HSE06 predicts that Cs2PtCl4 [P4/mmm] has a calculated widest gap in the density of states around EF of 3.675 eV and a calculated HOMO-LUMO energy gap ΔEHL of 3.675 eV.
HSE06 predicts that ordered Ga0.125Al0.875Sb [P3m1, trigonal] has a calculated widest gap in the density of states around EF of 1.222 eV and a calculated HOMO-LUMO energy gap ΔEHL of 1.222 eV.
HSE06 predicts that an atomically thin sheet of ordered GeSe0.5Te0.5 (remark: doubtful: it relaxed to a cell whose proportions differ from the given one's by over 8%) has a calculated widest gap in the density of states around EF of 1.337 eV and a calculated HOMO-LUMO energy gap ΔEHL of 1.337 eV.
HSE06 gives the point defect Na_{Si} in stishovite (SiO2) (Na doping level: 6.25%) a calculated widest gap in the density of states around EF of 6.259 eV, a total spin magnetic moment of the cell of 2.999 μB and a maximum local spin moment of 0.332 μB. When undoped SiO2 (P42/mnm) is measured, the optical gap is 8.75 eV (single crystal, 290 K, optical absorption threshold).